GW (G₀W₀@PBE) run on YNbO4 (P21, No. 4), (100) plane strained biaxially by -2.4%, remaining dimensions unchanged finished: theoretical minimum vertical band gap = 3.853 eV; vs observed: unstrained YNbO4 (C2/c): band gap = 4.1 eV (powder, absorption edge and luminescence excitation)
r²SCAN run on Ge2Sb2S5 (P-3m1, No. 164) finished: theoretical minimum vertical band gap = 0.503 eV